Computed values

PET-OMat-S (machine-learned potential) run on CsSc3Au2Te6 in C2/m finished: mean atomic volume = 31.7 Å³/atom
PBE run on lutetium orthotantalate in P2/c finished: mean atomic volume = 12.4 Å³/atom [experiment: volume 11.92 Å³/atom (diffraction)]
PBE run on GeHf5N8 in Pm finished: mean atomic volume = 15.6 Å³/atom
PBEsol run on AlBP2 in P-4m2 finished: mean atomic volume = 15.7 Å³/atom
r2SCAN run on chalcopyrite AgGaSe2 in I-42d finished: mean atomic volume = 24.9 Å³/atom [experiment: volume 24.42 Å³/atom (diffraction)]
PET-OMAD-S+D3(BJ) (machine-learned potential) run on t-lanthanum orthoniobate finished: mean atomic volume = 13.9 Å³/atom [experiment: LaNbO4 (C2/c): volume 13.95 Å³/atom (diffraction)]
PBEsol run on barium aluminum niobate in P4/mmm finished: mean atomic volume = 12.7 Å³/atom
PET-OMAD-S (machine-learned potential) run on RuIn3 in P4_2/mnm finished: mean atomic volume = 22.0 Å³/atom
PBEsol run on face-centered cubic titanium finished: mean atomic volume = 16.7 Å³/atom [experiment: Ti (P63/mmc): volume 17.66 Å³/atom (diffraction)]
SevenNet-l3i5 (machine-learned potential) run on CoNiGeSi in P21 finished: mean atomic volume = 11.9 Å³/atom
PET-OMAD-S (machine-learned potential) run on TaNbO5 in P2_1/m finished: mean atomic volume = 13.8 Å³/atom
PBE+D3(BJ) run on ZrTiSe3Te in Pm finished: mean atomic volume = 23.6 Å³/atom